Simulation summary

LuInGa2N4 (space group P3m1) was studied in PET-OMat-S (machine-learned potential), where its volume equals 14.1 Å³ per atom.
Within HSE06, ZnGeSe3 (space group R-3) is found to have a volume of 24.1 Å³ per atom.
HfMoSn (space group I4/mmm) was studied in r²SCAN, where its volume equals 20.3 Å³ per atom.
Within PET-OMat-S (machine-learned potential), Mg2CdSc6In3 (space group C2/m) is found to have a volume of 22.5 Å³ per atom.
Within HSE06, ordered Cs0.25K0.75Cl (space group Cmmm) (+1.5% biaxial strain in the (010) plane) is found to have a volume of 35.8 Å³ per atom.
ordered Ga0.6In0.4As0.8Sb0.2 (space group Cm) was studied in r²SCAN, where its volume equals 26.1 Å³ per atom.
Sc4SnC2Sb (space group P-6m2) was studied in BEEF-vdW, where its volume equals 18.3 Å³ per atom.
BeZnS2 (space group Pmn2_1) was studied in OFR2, where its volume equals 16.7 Å³ per atom.
Rb3K3TeS2Se3 (space group R3) was studied in r²SCAN, where its volume equals 37.2 Å³ per atom.
In3YSb2S6 (space group Cm) was studied in r²SCAN, where its volume equals 27.0 Å³ per atom.
Ga3P2As (space group P3m1) (-1.5% biaxial strain in the (0001) plane) was studied in PBEsol+D3(BJ), where its volume equals 20.4 Å³ per atom.
Within SCAN, zinc-blende BeTe (-0.5% uniaxial strain along [001]) is found to have a volume of 22.4 Å³ per atom.
Within MACE-MPA-0 (machine-learned potential), Ti3VC2N2 (space group Cmmm) is found to have a volume of 9.5 Å³ per atom.
Within MACE-MPA-0 (machine-learned potential), ordered YAs0.2Sb0.8 (space group I4/mmm) is found to have a volume of 29.0 Å³ per atom.
FrAlO2 (space group Fd-3m) was studied in AM05, where its volume equals 17.2 Å³ per atom.
Mo2Ru (space group I4/mmm) was studied in BEEF-vdW, where its volume equals 15.5 Å³ per atom.
Mg2OS (space group Pmmn) (+0.8% biaxial strain in the (001) plane) was studied in PET-OMat-S (machine-learned potential), where its volume equals 14.3 Å³ per atom.
ordered HgSn0.5Ge0.5P2 (space group I-4) was studied in B1WC, where its volume equals 23.2 Å³ per atom.
Measurements on Pd (Fm-3m) find a volume of 14.75 Å³/atom (diffraction). dhcp Pd was studied in AM05, where its volume equals 14.4 Å³ per atom.
Within SevenNet-l3i5 (machine-learned potential), Ba2ZrS2Te2 (space group I4/mmm) is found to have a volume of 31.9 Å³ per atom.
Within MACE-MPA-0 (machine-learned potential), ordered Ca4NSbTe0.5Se0.5 (space group Amm2) is found to have a volume of 25.6 Å³ per atom.
Within r²SCAN+D4, BeCd3S3Se (space group P3m1) (at 1 GPa) is found to have a volume of 22.7 Å³ per atom.
Within HSE06, CaAuCuSi2 (space group F222) is found to have a volume of 17.6 Å³ per atom.
Within rev-vdW-DF2, Ba2IrZnN (space group P4/mmm) (-2% uniaxial strain along [110]) is found to have a volume of 25.6 Å³ per atom.